{"compound": "CaInAlCl6", "space_group": "P312", "method": "optPBE-vdW", "heat of formation [eV/atom]": -1.90}
{"compound": "L21 TiNi2In", "observed": "formation enthalpy = -114 kJ/mol (by high-temperature direct reaction calorimetry)", "method": "DFT-HSE06", "heat of formation [eV/atom]": -0.38}
{"compound": "K2CaPbBr6", "space_group": "R3", "method": "DFT-r2SCAN", "heat of formation [eV/atom]": -1.92}
{"compound": "Hf3InN", "space_group": "Pm-3m", "method": "PET-OMat-S (machine-learned potential)", "heat of formation [eV/atom]": -0.76}
{"compound": "Ru4Al3Ge", "space_group": "Im-3m", "method": "PET-OMAD-S (machine-learned potential)", "heat of formation [eV/atom]": -0.59}
{"compound": "W3MoSe4Te4", "space_group": "Pmm2", "method": "DFT-HSE06", "remark": "doubtful: it includes the strain energy of another functional's geometry", "heat of formation [eV/atom]": -0.40}
{"compound": "Cr2In", "space_group": "I4/mmm", "method": "r2SCAN+rVV10", "heat of formation [eV/atom]": 0.42}
{"compound": "Zr3HfCN3", "space_group": "P4mm", "method": "DFT-PBEsol", "heat of formation [eV/atom]": -1.70}